DFT results

[PBE+D3(BJ)] MoSeTe (P-3m1, no. 164), sheet, N = 5 layers (remark: doubtful): electron affinity = 3.7 eV
[LDA] SnHfO3 (R-3, no. 148), sheet, 1-layer-thick film (remark: doubtful): electron effective mass = 2.72 electron masses
[BLYP] Li2CuVS4 (P-42m, no. 111): formation energy = -1.1 eV per atom
[PBEsol] InMnO3 (P6_3/mmc, no. 194), Sn atom occupying a Mn lattice site (SnMn), 25% Sn substitution (remark: not the ground state; doubtful): density of states within about 0.4 eV of the Fermi level = 0.170 states/eV per atom, spin polarisation near the Fermi level = 19.28 %
[r2SCAN] NiCuSb2 (P-3m1, no. 164): density of states within about 0.4 eV of the Fermi level = 0.375 states/eV per atom
[PBEsol] RbLiS (P4/nmm): lattice constant a = 4.366 Å, lattice constant c = 7.194 Å; vs experiment: a = 4.424, c = 7.255 Å (diffraction)
[PET-OMAD-S (machine-learned potential)] Se (C2, no. 5), Sb on a lattice site (SbSe) (site 2 of 2), (11-20)-oriented, in-plane biaxial strain of +2%, 1 of 24 sites doped: substitution energy = -0.2 eV
[PBE] AuCuAl4 (I422), (100) surface, 9.2 Å film (remark: doubtful: it includes the strain energy of another functional's geometry): surface energy = 1.1 J/m²
[PET-OMat-S (machine-learned potential)] W4Mo (R-3m, no. 166): volume = 16 Å³ per atom
[LDA] Al3As2P (I-4m2, no. 119): hole mass (harmonic mean over directions) = 0.292 m_e, highest zone-centre vibration of the computed cell = 433.8 cm⁻¹
[vdW-DF-C09] wilkmanite (Ni3Se4): density of states within about 0.4 eV of the Fermi level = 0.642 states/eV per atom
[PBE] ScCu2AlO4 (P-3m1, no. 164), neutral O vacancy (VO) (next to 1 Cu and 3 Sc), 32-atom cell, chemical potentials of the pure elements: formation energy = 5.4 eV